With r2SCAN meta-GGA, we obtain for a (100) film of CaRuCuSi2 (about 8 Å thick, with Sr for the outermost Ca) an electron work function of 3.58 eV.
With HISS, we obtain for a (1 0 0)-oriented surface of CsBi₂F₇ (No. 65) (7.3 Å thick film) a VBM depth below vacuum of 7.78 eV.
Calculations on RhCu₂Al₃ (No. 123) with r2SCAN+SOC (remark: doubtful: it includes the strain energy of another functional's geometry) yield an E_form of -0.53 eV per atom.
Calculations on Mg4As3P5 (P1) with vdW-DF-cx (remark: doubtful: it includes the strain energy of another functional's geometry) yield an E_form of -0.28 eV per atom.
Calculations on Cu₃AsS₄ (No. 215) with GGA-PBEsol yield a mean atomic volume of 18.0 Å³/atom. Measurements on Cu3AsS4 (Pmn21) find a volume of 18.27 Å³/atom (diffraction).
With r2SCAN-L, we obtain for PdPt11Te6 (P1) (far pair) a density of states within about 0.4 eV of the Fermi energy of 0.450 states/eV per atom.
Calculations on a (1 0 0)-oriented surface of Sc₄SiTe₃ (No. 139) (5.7 Å thick film) with GGA-PBEsol yield an electron work function of 3.80 eV.
With vdW-DF, we obtain for CaIrGa4 (Pmma) a density of states within about 0.4 eV of the Fermi energy of 0.254 states/eV per atom.
With DFT-LDA, we obtain for ZrCo₃Si₂ (No. 191) a density of states within about 0.4 eV of the Fermi energy of 0.707 states/eV per atom.
With GGA-PBEsol, we obtain for a (1 0 0)-oriented surface of CaCoNiGe₂ (No. 119) (5.9 Å thick film) a net magnetic moment μ of 0.01 μB per atom.
With HSEsol, we obtain for WNbV₂C₃ (No. 8) a theoretical energy band gap of 0.00 eV.
Calculations on ScAu₅ (No. 12) with GGA-PBEsol yield a shortest interatomic distance d_min of 2.863 Å.